DFT results

At the MACE-MPA-0 (machine-learned potential) level, Mg5S4Se in R3m (remark: without LO-TO splitting) shows a top optical phonon of 399 cm-1.
According to DFT (PBEsol), tetragonal Fe$_{6}$GeTl in P4/mmm (remark: without LO-TO splitting) has a top optical phonon of 271 cm-1.
According to HSE12, TiPH in F-43m (remark: without LO-TO splitting) has a top optical phonon of 429 cm-1.
At the DFT (PBEsol) level, cubic Ag$_{3}$AsSe$_{4}$ in P$\bar{4}$3m (remark: without LO-TO splitting) shows a top optical phonon of 219 cm-1.
When unstrained Gd2O3 (Ia-3) is measured, the highest zone-centre phonon is 569 cm⁻¹ (powder, Raman). At the DFT (PBEsol) level, hexagonal Gd$_{2}$O$_{3}$ in P$\bar{3}$m1 (-3.6% biaxial strain in the (10-10) plane, other dimensions held) (remark: without LO-TO splitting) shows a top optical phonon of 520 cm-1.
According to rVV10, trigonal Pt$_{3}$S$_{8}$Zr in P$\bar{3}$m1 (remark: without LO-TO splitting) has a top optical phonon of 328 cm-1.
According to r2SCAN meta-GGA, Ta2Ti2GeSi in P4mm (remark: without LO-TO splitting) has a top optical phonon of 418 cm-1.
At the r2SCAN+D3(BJ) level, 1T-HfSe2 in P-3m1 (-1% uniaxial strain along [11-20]) (remark: without LO-TO splitting) shows a top optical phonon of 225 cm-1.
According to r2SCAN meta-GGA, Nb3B2 in P4/mbm (remark: without LO-TO splitting) has a top optical phonon of 651 cm-1.
According to SevenNet-0 (machine-learned potential), trigonal Ga$_{2}$GeNi$_{2}$ in P$\bar{3}$m1 (remark: without LO-TO splitting) has a top optical phonon of 223 cm-1.
At the DFT (PBEsol) level, orthorhombic BHf$_{3}$N$_{2}$ in Immm (remark: without LO-TO splitting) shows a top optical phonon of 668 cm-1.
According to HISS, tetragonal Al$_{3}$CuLa in I4mm (remark: without LO-TO splitting) has a top optical phonon of 326 cm-1.